Computed values

HSEsol predicts that ordered In0.5Ga0.5N (P3m1, trigonal) (under 4 GPa) has a theoretical band gap of 1.35 eV. When In0.5Ga0.5N (alloy, wurtzite, P63mc) is measured, the band gap is 1.75 eV (film, 295 K, optical absorption). mBJ gives ordered Ge0.125Si0.875 (R3m, rhombohedral) (-4.5% biaxial strain in (0001), no Poisson relaxation) a theoretical band gap of 0.63 eV. DFT-PBEsol gives chalcopyrite CuGaSe2 (I-42d) (remark: doubtful: the gap is so narrow that the bands may be crossed or inverted) a theoretical band gap of 0.12 eV. Experiment gives it a band gap of 1.7 eV (experimental value quoted from Samanta). DFT-PBE predicts that NbP (I4_1md, tetragonal) (-0.8% biaxial strain parallel to (001)) has a theoretical band gap of 0.00 eV. Measurements on unstrained NbP (non-centrosymmetric tetragonal, I41md) find a band gap of 0 eV (metallic, no gap).